Calculations on orthorhombic scandium indium aluminum nitride Sc$_{2}$In$_{3}$AlN$_{6}$ (Fmmm) (Fmmm order with 67% unlike pairs) with RPBE (remark: doubtful) yield a hole mass (harmonic mean over directions) of 0.613 m_e.
Calculations on hexagonal hafnium molybdenum lead sulfide HfMoPb$_{2}$S$_{4}$ (P$\bar{6}$m2) (+1.5% uniaxial strain along [1-100]) with optB88-vdW yield a volume of 23.3 Å³ per atom.
Calculations on α-quartz GeO$_{2}$ (+1.5% uniaxial strain along [1-100]) with rigid-ion Morse (force field) yield a volume of 17.0 Å³ per atom. Experimentally, unstrained GeO2 (P3121) has a volume of 13.54 Å³/atom (298 K, diffraction).
Calculations on cubic O$_{4}$SiTi (F$\bar{4}$3m) with DFT-PBEsol yield a Poisson's ratio (Hill average) of 0.398, a longitudinal speed of sound in a polycrystal of 8.931 km/s, a transverse speed of sound in a polycrystal of 3.683 km/s and an elastic Debye temperature of 452.6 K.